DFT results

perovskite-phase SrTiO₃ with Y occupying 1 of the Ti sites and F occupying 1 of the O sites in 8 formula units, zero-stress geometry in P1, lowest-energy atomic arrangement found, axes chosen so that apc ≤ bpc ≤ cpc; DFT (PBEsol) (remark: not checked against measurements); cell length a 3.938 Å; b 3.942 Å; lattice constant c 3.964 Å; Vf.u. 61.54 Å³; average M–X–M angle between connected octahedra 163.1 °; largest deviation of α, β or γ from 90° 0.2 °
NaCl-type MgO with 2 Be substituted for Mg per 16 formula units, (111) epilayer with +1% biaxial strain, single SQS realization, P1 symmetry, pseudocubic lattice constants a ≤ b ≤ c; DFT (PBEsol) (remark: not checked against measurements); cell length a 4.207 Å; b 4.208 Å; lattice constant c 4.227 Å; Vf.u. 18.70 Å³; largest deviation of α, β or γ from 90° 1.1 °
perovskite SrHfO3 with 1 Al for Hf and 1 interstitial H in 8 formula units, lowest arrangement found, stress-free, space group P1, pseudocubic axes a ≤ b ≤ c; DFT-LDA (remark: not checked against measurements); cell length a 3.979 Å; b 4.000 Å; lattice constant c 4.043 Å; Vf.u. 64.34 Å³; average M–X–M angle between connected octahedra 159.1 °; largest deviation of α, β or γ from 90° 0.2 °
NbAl3 [I4/mmm], D022 structure; RPBE; a-axis length 3.874 Å; lattice constant c 8.680 Å
C14 ReBe₂; r2SCAN meta-GGA; a-axis length 4.3567 Å; lattice constant c 7.1087 Å; vs expt.: a = 4.345, c = 7.087 Å (C14)
Ti-substituted Pca2₁ HfO₂, 6.25% of cation sites, (111) film, equibiaxial strain -3%, one SQS realization, cell contents Hf₃₀Ti₂O₆₄; DFT-LDA (remark: not checked against measurements); a-axis lattice parameter 5.103 Å; lattice parameter b 4.905 Å; c 4.932 Å
wurtzite-type ZnO with lithium substituted on 16.7% and yttrium on 16.7% of the cation sites, relaxed lattice parameters and positions (zero stress), one Zn₃₂Li₈Y₈O₄₈ SQS, no configurational averaging; DFT (PBEsol) (remark: not checked against measurements); a-axis lattice parameter 3.333 Å; c 5.080 Å
wurtzite GaN doped with 8.33% Dy on the cation sites, relaxed lattice parameters and positions (zero stress), one Ga₄₄Dy₄N₄₈ SQS, no configurational averaging; r2SCAN meta-GGA (remark: not checked against measurements); a-axis lattice parameter 3.239 Å; c 5.225 Å
rock-salt NbC; DFT (PBEsol); a-axis length 4.4497 Å; vs expt.: a = 4.46 Å (fcc, pyrolytic deposit)
L21 Pd₂HfAl; r2SCAN meta-GGA (remark: the lattice has imaginary phonons at 295 K in one or more functionals); a-axis length 6.3861 Å; vs expt.: a = 6.37 Å (L2_1, polycrystal, powder XRD Rietveld)
wurtzite Ga₀.₇₅Sc₀.₂₅N doped with 12.5% In on the cation sites, relaxed lattice parameters and positions (zero stress), one Ga₃₀Sc₁₂In₆N₄₈ SQS, no configurational averaging; DFT-LDA (remark: not checked against measurements); a-axis lattice parameter 3.280 Å; c 5.218 Å
LaCu₂ [P6/mmm, hexagonal]; r2SCAN meta-GGA; a-axis length 4.299 Å; lattice constant c 3.869 Å; vs expt.: a = 4.346, c = 3.82 Å (300 K, powder X-ray diffraction)
RP-phase Sr₃Ti₂O₇ co-doped with 2 La at the Sr site and 2 Al at the Ti site per 2 f.u., lowest arrangement found, stress-free, space group Cmcm, the ideal Ruddlesden-Popper cell's axes a ≤ b; DFT-LDA (remark: not checked against measurements); cell length a 3.782 Å; b 3.782 Å; lattice constant c 19.968 Å; Vf.u. 142.79 Å³; average M–X–M angle between connected octahedra 174.1 °
layered hexagonal (held flat) Al0.75Sc0.25N with O on 12.5% of the anion sites and compensating vacancies on 4.17% of the cation sites, stress-free, one quasi-random Al34Sc12N42O6 cell; DFT (PBEsol) (remark: not checked against measurements); a-axis lattice parameter 3.409 Å; c 4.210 Å
Al₀.₇₅Sc₀.₂₅N:Ti with compensating cation vacancies, layered hexagonal with the layers fixed flat, cation-site fractions 18.8% Ti and 6.25% vacant, relaxed lattice parameters and positions (zero stress), one Al₂₄Sc₁₂Ti₉N₄₈ SQS, no configurational averaging; DFT (PBEsol) (remark: not checked against measurements); a-axis lattice parameter 3.433 Å; c 4.274 Å
perovskite-type SrTiO₃ co-doped on the Ti sublattice with 1 Y and 1 Nb per 4 formula units, zero-stress geometry in P1, lowest-energy atomic arrangement found, axes chosen so that apc ≤ bpc ≤ cpc; r2SCAN+rVV10 (remark: not checked against measurements); cell length a 4.008 Å; b 4.018 Å; lattice constant c 4.038 Å; Vf.u. 65.02 Å³; average M–X–M angle between connected octahedra 160.8 °; largest deviation of α, β or γ from 90° 0.2 °
rutile TiO2, (101) film at 0% biaxial strain, space group P42/mnm, the ideal rutile cell's axes; DFT-LDA (remark: not checked against measurements); cell length a 4.552 Å; b 4.552 Å; lattice constant c 2.919 Å; Vf.u. 30.24 Å³
cubic rocksalt (B1) Al₀.₆₇Sc₀.₃₃N with 25% gallium substitution on the cation sublattice, relaxed lattice parameters and positions (zero stress), one Al₂₀Sc₁₆Ga₁₂N₄₈ SQS, no configurational averaging; DFT-LDA; a-axis lattice parameter 4.215 Å
rock-salt SnP [Fm-3m, cubic]; DFT (PBEsol); a-axis length 5.514 Å; vs expt.: a = 5.536 Å (NaCl type)
(Al, F) co-doped rutile TiO₂ with 1 Al replacing Ti and 1 F replacing O in 8 formula units, coherent epitaxial (101) film on RuO₂, most stable of the arrangements tested, P1 structure, in the ideal rutile frame; DFT (PBEsol) (remark: not checked against measurements; for one orientation of the dopants); cell length a 4.605 Å; b 4.466 Å; lattice constant c 2.947 Å; Vf.u. 30.30 Å³; largest deviation of α, β or γ from 90° 0.9 °
wurtzite-type AlN with magnesium substituted on 8.33% and silicon on 8.33% of the cation sites, (0001) film, equibiaxial strain -2%, one SQS realization, cell contents Al₄₀Mg₄Si₄N₄₈; r2SCAN+rVV10 (remark: not checked against measurements); a-axis lattice parameter 3.047 Å; c 5.039 Å
LaRu₂P₂ [I4/mmm, tetragonal]; r2SCAN meta-GGA; a-axis length 4.025 Å; lattice constant c 10.989 Å; vs expt.: a = 4.025, c = 10.662 Å (ThCr2Si2-type tetragonal, powder X-ray diffraction)
Al,Gd-codoped polar orthorhombic (Pca2_1) ZrO₂ with Al on 3.12% and Gd on 3.12% of the cation sites and compensating vacancies on 1.56% of the O sites, relaxed lattice parameters and positions (zero stress), one Zr₃₀AlGdO₆₃ SQS, no configurational averaging; HSE06 hybrid DFT (remark: not checked against measurements); a-axis lattice parameter 5.281 Å; lattice parameter b 5.068 Å; c 5.102 Å
layered hexagonal Ga₀.₇₅Sc₀.₂₅N doped with 50 cat% Al, held flat, relaxed lattice parameters and positions (zero stress), one Al₂₄Sc₁₂Ga₁₂N₄₈ SQS, no configurational averaging; r2SCAN+rVV10; a-axis lattice parameter 3.402 Å; c 4.346 Å
wurtzite-type Al₀.₇₅Sc₀.₂₅N with magnesium substituted on 8.33% and silicon on 8.33% of the cation sites, relaxed lattice parameters and positions (zero stress), one Al₂₈Sc₁₂Si₄Mg₄N₄₈ SQS, no configurational averaging; r2SCAN meta-GGA (remark: not checked against measurements); a-axis lattice parameter 3.233 Å; c 5.001 Å
wurtzite-type Al₀.₇₅Sc₀.₂₅N with calcium substituted on 4.17% and hafnium on 4.17% of the cation sites, relaxed lattice parameters and positions (zero stress), one Al₃₂Sc₁₂Hf₂Ca₂N₄₈ SQS, no configurational averaging; HSE06 hybrid DFT (remark: not checked against measurements); a-axis lattice parameter 3.273 Å; c 5.022 Å
layered hexagonal AlN alloyed with Ca and Si (12.5% and 12.5% of the cation sublattice, respectively), flat layers imposed, relaxed lattice parameters and positions (zero stress), one Al₃₆Ca₆Si₆N₄₈ SQS, no configurational averaging; DFT-LDA (remark: not checked against measurements); a-axis lattice parameter 3.342 Å; c 4.180 Å
rutile TiO₂ with 4 Ti replaced by Al and 4 by Sb in a supercell of 8 formula units, lowest-energy config. found, stress = 0, SG P-421m, ideal rutile axes a ≤ b; DFT (PBEsol) (remark: not checked against measurements); cell length a 4.552 Å; b 4.552 Å; lattice constant c 2.993 Å; Vf.u. 31.01 Å³
wurtzite-type AlN with beryllium substituted on 16.7% and tin on 16.7% of the cation sites, relaxed lattice parameters and positions (zero stress), one Al₃₂Be₈Sn₈N₄₈ SQS, no configurational averaging; DFT-LDA (remark: not checked against measurements); a-axis lattice parameter 3.108 Å; c 4.991 Å
layered hexagonal (held flat) Al0.67Sc0.33N with Y on 16.7% of the cation sites, stress-free, one quasi-random Al24Sc16Y8N48 cell; DFT (PBEsol) (remark: not checked against measurements); a-axis lattice parameter 3.539 Å; c 4.457 Å
rock salt GaN with compensating vacancies on 4.17% of the cation sites and compensating vacancies on 4.17% of the N sites, stress-free, Ga46N46 cell; r2SCAN+rVV10; a-axis lattice parameter 4.239 Å
La,Ti-codoped polar orthorhombic (Pca2_1) HfO₂ with La on 12.5% and Ti on 6.25% of the cation sites and compensating vacancies on 3.12% of the O sites, relaxed lattice parameters and positions (zero stress), one Hf₂₆La₄Ti₂O₆₂ SQS, no configurational averaging; r2SCAN+rVV10 (remark: not checked against measurements; the polar phase is strongly distorted); a-axis lattice parameter 5.278 Å; lattice parameter b 5.115 Å; c 5.108 Å